r²SCAN gives Hf2Sn2S7Se (Cm) (+1% uniaxial strain along [001]) an atomic volume of 24.0 Å³/atom. MACE-MPA-0 (machine-learned potential) predicts that LuYAl2O6 (P4/mmm) (at 4 GPa) has an atomic volume of 9.8 Å³/atom. PBE gives LiSrN (P42/mmc) an atomic volume of 18.3 Å³/atom. PBEsol predicts that Heusler MnFe2Al (Fm-3m) (remark: not the ground state) has an atomic volume of 11.1 Å³/atom. BLYP gives WCoCu (P3112) an atomic volume of 13.3 Å³/atom. PBE gives TiTaMoAl (F-43m) an atomic volume of 16.5 Å³/atom. PBEsol predicts that B2 HfPt has an atomic volume of 17.8 Å³/atom. Experiment gives it a volume of 16.85 Å³/atom (diffraction). rev-vdW-DF2 gives AuBiCl4 (Cmmm) an atomic volume of 28.8 Å³/atom. r²SCAN gives EuBi3 (P4/mmm) an atomic volume of 31.2 Å³/atom. PET-MAD-S 1.6+D3(BJ) (machine-learned potential) predicts that Ga4Al2SbPAs4 (C2) (-1% (001) biaxial strain) has an atomic volume of 22.8 Å³/atom. r2SCAN+D4 gives antifluorite Mg2C an atomic volume of 13.1 Å³/atom. PET-OMat-S+D3(BJ) (machine-learned potential) predicts that Sn4GeS5Se5 (P3m1) (-2% uniaxial strain along [11-20]) has an atomic volume of 23.3 Å³/atom. PW91 predicts that willemite-II Si3N4 (I-43d) (-0.5% biaxial strain in the (001) plane) has an atomic volume of 9.7 Å³/atom. Measurements on unstrained Si3N4 (P63/m) find a volume of 10.40 Å³/atom (295 K, diffraction). MACE-MPA-0 (machine-learned potential) predicts that TiO2 (anatase) has an atomic volume of 11.8 Å³/atom. In the lab, TiO2 (I41/amd) shows a volume of 11.17 Å³/atom (diffraction). MACE-MPA-0+D3(BJ) (machine-learned potential) gives beta-InSe (P63/mmc) (+1% biaxial strain in the (0001) plane) an atomic volume of 30.8 Å³/atom. PET-OMat-S (machine-learned potential) gives ilmenite-type MnSnO3 (R-3) (-0.75% uniaxial strain along [1-100]) an atomic volume of 12.6 Å³/atom. As measured, unstrained MnSnO3 (R-3) has a volume of 12.02 Å³/atom (diffraction).